| compound | space group | case | functional | remark | result | observed |
|---|---|---|---|---|---|---|
| B4 MgS | - | - | PBEsol+U | - | volume 23 Å³ per atom | MgS (Fm-3m): volume = 17.61 Å³/atom (diffraction) |
| orthorhombic TiTa3C4 | Pmmm | +1.5% uniaxial strain along [010] | PW91 | doubtful: the k-mesh, or the interpolation on it, may be too coarse | density of states within about 0.2 eV of the Fermi level 0.339 states/eV per atom | - |
| BaPbZr2O6 | Pmm2 | -3.6% uniaxial strain along [100], other dimensions held | GGA-PBE | doubtful | hole mass (harmonic mean over directions) 1.457 m_e | - |
| monoclinic Ge2SSe3 | C2 | - | PET-OMat-S (machine-learned potential) | - | formation energy -0.3 eV per atom | - |
| Pb3SnSe4 | P4/mmm | +1.6% uniaxial strain along [110] | HSE06 hybrid DFT | - | calculated band gap 0.4 eV | - |
| tetragonal RuTiSr2O6 | P4/mmm | at 2 GPa | HSE06 hybrid DFT | doubtful | magnetic moment 0.2 μB per atom | - |
| trigonal Nb2TaVN4 | P3m1 | P3m1 order with 14% unlike pairs | r2SCAN meta-GGA | - | density 9.527 g/cm³; mean distance to the nearest neighbour 2.179 Å; lattice constant a 2.907 Å; lattice constant c 22.57 Å | - |
| rhombohedral GaSc3O6 | R3 | -3% biaxial strain in the (11-20) plane | r2SCAN meta-GGA | doubtful | hole mass (harmonic mean over directions) 1.324 m_e | - |